Calculated properties

PET-OMat-S (machine-learned potential) predicts that MgBe2P2 [P-3m1] (lattice fixed to that of MgBe2As2) (remark: without LO-TO splitting) has a highest-frequency Γ mode without LO–TO splitting of 471 1/cm. PET-MAD-S 1.6 (machine-learned potential) gives Ge2Si [C2/m] (remark: without LO-TO splitting) a highest-frequency Γ mode without LO–TO splitting of 457 1/cm. PBE+D3(BJ) gives HfSSe [P2/m] (remark: without LO-TO splitting) a highest-frequency Γ mode without LO–TO splitting of 311 1/cm. PET-OMat-S (machine-learned potential) predicts that YHg [Pm-3m] ((001) biaxial strain, ε = +1%) (remark: without LO-TO splitting) has a highest-frequency Γ mode without LO–TO splitting of 88 1/cm. MACE-MPA-0 (machine-learned potential) predicts that Fe2Co3Ni3 [Pmc21] (remark: without LO-TO splitting) has a highest-frequency Γ mode without LO–TO splitting of 248 1/cm. PET-OMAD-S (machine-learned potential) predicts that rock-salt TiN ((110) biaxial strain, ε = +2%) (remark: without LO-TO splitting) has a highest-frequency Γ mode without LO–TO splitting of 524 1/cm. Stillinger-Weber (force field) predicts that CdZn2Te3 [I-4m2] (remark: without LO-TO splitting) has a highest-frequency Γ mode without LO–TO splitting of 270 1/cm. GGA-PBEsol gives BeHfSi [P63/mmc] (remark: without LO-TO splitting) a highest-frequency Γ mode without LO–TO splitting of 692 1/cm. GGA-PBE gives ZnGeN2 [R-3m] (remark: without LO-TO splitting) a highest-frequency Γ mode without LO–TO splitting of 604 1/cm. Experiment gives ZnGeN2 (Pna21) a highest zone-centre phonon of 785.9 cm⁻¹ (single crystal, polarized micro-Raman). GGA-PBE gives MoP2 [P63/mmc] (remark: without LO-TO splitting) a highest-frequency Γ mode without LO–TO splitting of 563 1/cm. SevenNet-0 (machine-learned potential) gives W2V2Ge3Si5 [Pm] (remark: without LO-TO splitting) a highest-frequency Γ mode without LO–TO splitting of 317 1/cm. WC predicts that ordered Cd0.5Hg0.5Se [P-4m2] ((001) biaxial strain, ε = +0.5%) (remark: without LO-TO splitting) has a highest-frequency Γ mode without LO–TO splitting of 188 1/cm. GGA-PBEsol gives Zn3S2Se [P3m1] (under 3 GPa pressure) (remark: without LO-TO splitting) a highest-frequency Γ mode without LO–TO splitting of 348 1/cm. LDA gives a nanosheet of ordered AlSe0.5S0.5 (under an in-plane biaxial strain of +1%) (remark: without LO-TO splitting) a highest-frequency Γ mode without LO–TO splitting of 479 1/cm. GGA-PBEsol predicts that ordered Al1.5Ga0.5O3 [Cm] ((010) biaxial strain, ε = -3%) (remark: without LO-TO splitting) has a highest-frequency Γ mode without LO–TO splitting of 852 1/cm. non-SCC DFTB (tight binding) predicts that cubic diamond (C) (-3% [001] uniaxial strain, lateral dimensions fixed) (remark: without LO-TO splitting) has a highest-frequency Γ mode without LO–TO splitting of 1447 1/cm. When unstrained C (diamond, Fd-3m) is measured, the highest zone-centre phonon is 1332 cm⁻¹ (single crystal, Raman). PET-OMat-S (machine-learned potential) predicts that MgSn [R-3m] (remark: doubtful: it relaxed to a cell whose proportions differ from the given one's by over 8%; without LO-TO splitting) has a highest-frequency Γ mode without LO–TO splitting of 227 1/cm. r²SCAN predicts that Al6P2As3Sb [Cm] (remark: without LO-TO splitting) has a highest-frequency Γ mode without LO–TO splitting of 410 1/cm. PBE+D3 gives AgCuHgI4 [P222] (remark: without LO-TO splitting) a highest-frequency Γ mode without LO–TO splitting of 129 1/cm. optB88-vdW predicts that trigonal Se [P3221] (-1.6% biaxial strain in the (0001) plane) (remark: without LO-TO splitting) has a highest-frequency Γ mode without LO–TO splitting of 194 1/cm. Experiment gives unstrained Se (trigonal, P3121) a highest zone-centre phonon of 237 cm⁻¹ (A1 Raman). GGA-PBE gives ordered Cd0.5Zn0.5S [R3m] (remark: without LO-TO splitting) a highest-frequency Γ mode without LO–TO splitting of 308 1/cm. GGA-PBE gives B3BiAsSb [P3m1] (remark: without LO-TO splitting) a highest-frequency Γ mode without LO–TO splitting of 642 1/cm. r²SCAN predicts that CaF2-type CoSi2 (remark: without LO-TO splitting) has a highest-frequency Γ mode without LO–TO splitting of 351 1/cm. GGA-PBEsol gives CdZnSSe [P3m1] (+3.6% [0001] uniaxial strain, lateral dimensions fixed) (remark: without LO-TO splitting) a highest-frequency Γ mode without LO–TO splitting of 257 1/cm. MACE-MPA-0 (machine-learned potential) predicts that ordered MgS0.5Se0.5 [P4/mmm] (+1.5% [110] uniaxial strain, lateral dimensions fixed) (remark: without LO-TO splitting) has a highest-frequency Γ mode without LO–TO splitting of 253 1/cm. EAM (force field) gives WAl [P-6m2] (remark: doubtful: it relaxed to a cell whose proportions differ from the given one's by over 8%; without LO-TO splitting) a highest-frequency Γ mode without LO–TO splitting of 263 1/cm. GGA-PBEsol predicts that Sc3MoN [Pm-3m] (remark: without LO-TO splitting) has a highest-frequency Γ mode without LO–TO splitting of 458 1/cm. optB88-vdW gives ordered Mg0.75Zn0.25Se [P4/mmm] (remark: without LO-TO splitting) a highest-frequency Γ mode without LO–TO splitting of 238 1/cm. r2SCAN+D3(BJ)-ATM predicts that InGa5P6 [Cm] (remark: without LO-TO splitting) has a highest-frequency Γ mode without LO–TO splitting of 391 1/cm. MACE-MPA-0 (machine-learned potential) predicts that KAu5 [P6/mmm] (remark: without LO-TO splitting) has a highest-frequency Γ mode without LO–TO splitting of 154 1/cm. GGA-PBE predicts that Sc2AlN3 [P-3m1] (under 3 GPa pressure) (remark: without LO-TO splitting) has a highest-frequency Γ mode without LO–TO splitting of 695 1/cm. PET-OMAD-S (machine-learned potential) gives BaPbTi2O6 [P4/mmm] (under 5 GPa pressure) (remark: without LO-TO splitting) a highest-frequency Γ mode without LO–TO splitting of 700 1/cm.